Computed values

compound	space group	system	experimental value	functional	remark	result
Lu$_2$CH$_2$	I$\bar{4}$m2, no. 119	-	-	PBE0	-	calculated band gap E$_g$ 1.85 eV
MgFeO$_2$	Pmmm, no. 47	-0.5% biaxial strain in the (001) plane	-	PBE	-	strain-induced change in total energy 0.493 meV atom⁻¹; average in-plane stress (tensile positive) -1.355 GPa
PbMg2SeTe2	Imm2	-	-	r²SCAN	-	CBM effective mass 0.57 m₀
Ba$_4$Bi$_2$PN	Amm2, no. 38	-	-	LDA+SOC	doubtful	mean density of states in a window of roughly ±0.2 eV centred on E$_F$ 0.482 states/eV per atom
cobalt pentlandite (Co$_9$S$_8$)	-	-	-	r²SCAN	-	mean density of states in a window of roughly ±0.4 eV centred on E$_F$ 0.412 states/eV per atom
GeSe	-	2D sheet, on the lattice of GeS	-	PBEsol	-	IP 3.55 eV
TaNb2VO10	Pm	-	-	PBE	-	E$_{form}$ -2.59 eV atom⁻¹
PbSiCSn	R3m, no. 160	+0.75% shear strain between [1-100] and [0001]	-	r2SCAN+rVV10	-	mean NN distance 2.229 Å; minimum first-shell coordination distance d$_{min}$ of C 1.904 Å; maximum distance from C to its first-shell neighbors 1.905 Å
hexagonal WO$_3$	P6/mmm, no. 191	-	-	r²SCAN	-	Voigt–Reuss–Hill shear modulus 120.9 GPa; VRH Young's modulus 300.2 GPa; second-order elastic constant C$_{11}$ 401.9 GPa; second-order elastic constant C$_{12}$ 97.88 GPa; second-order elastic constant C$_{13}$ 36.68 GPa
ThMoB$_4$	Cmmm, no. 65	-	volume = 11.35 Å³/atom (diffraction)	PBEsol	-	cell volume per atom 11.1 Å³ per atom
PbCdS$_2$	R$\bar{3}$m, no. 166	-	-	PBEsol	-	ρ$_{calc}$ 7.058 g/cc; mean NN distance 2.780 Å; lattice constant a 4.000 Å; length of lattice vector c 19.55 Å; mean S-site bond distance (CN = 6) 2.830 Å
YGa2AlN4	Pm	-	-	TPSS	-	calculated lowest direct bandgap 2.218 eV
TiSiO$_4$	Cmmm, no. 65	+1.5% biaxial strain in the (001) plane, other dimensions held	-	PBEsol	-	strain-induced change in total energy 6.130 meV atom⁻¹; average in-plane stress (tensile positive) 7.424 GPa
PbGe	F$\bar{4}$3m, no. 216	-	-	MS2	-	cell volume per atom 31.7 Å³ per atom
RbNbS$_3$	Amm2, no. 38	-	-	SevenNet-l3i5 (machine-learned potential)	-	E$_{form}$ -0.96 eV atom⁻¹
SiFe$_2$Al	Fm$\bar{3}$m, no. 225	-	-	PBE	doubtful	mean density of states in a window of roughly ±0.4 eV centred on E$_F$ 0.653 states/eV per atom
TaSbO$_5$	I4mm, no. 107	at 20 GPa	-	PBE0	-	calculated band gap E$_g$ 3.70 eV
CsGaO2	Fd-3m	at 5 GPa	-	r²SCAN	-	lattice constant a 8.296 Å; ρ$_{calc}$ 5.458 g/cc; mean NN distance 2.207 Å; minimum first-shell coordination distance d$_{min}$ of Cs 3.440 Å; maximum distance from Cs to its first-shell neighbors 3.592 Å; ΔV/V$_0$ -4.804 %
Se	P3$_1$21, no. 152	-	volume = 26.10 Å³/atom (diffraction)	PBE+D3(BJ)	-	cell volume per atom 24.4 Å³ per atom
hexagonal ZnS	-	-	bulk modulus = 76 GPa (single crystal)	PBEsol	-	B$_0$ 79 GPa
In$_3$As$_2$Sb	Cm, no. 8	Cm order with 44% unlike pairs	-	PBEsol	-	cell volume per atom 30.3 Å³ per atom
ScLaBiFeO$_6$	R3, no. 146	-0.75% uniaxial strain along [0001]	-	PBEsol	not the ground state	cell volume per atom 12.7 Å³ per atom
KCu$_4$In$_6$	P$\bar{6}$m2, no. 187	on the lattice of KAu4In6	-	LDA	-	mean density of states in a window of roughly ±0.4 eV centred on E$_F$ 0.347 states/eV per atom
stannite-type Cu$_2$HgGeS$_4$	-	+1.5% biaxial strain in the (001) plane	unstrained Cu2HgGeS4 (stannite, I-42m): density = 5.53 g/cm³ (300 K, X-ray); unstrained Cu2HgGeS4 (I-42m): a = 5.49 Å	r²SCAN	-	lattice constant a 5.589 Å; length of lattice vector c 10.28 Å; ρ$_{calc}$ 5.463 g/cc; mean NN distance 2.311 Å; minimum first-shell coordination distance d$_{min}$ of Hg 2.585 Å; maximum distance from Hg to its first-shell neighbors 2.585 Å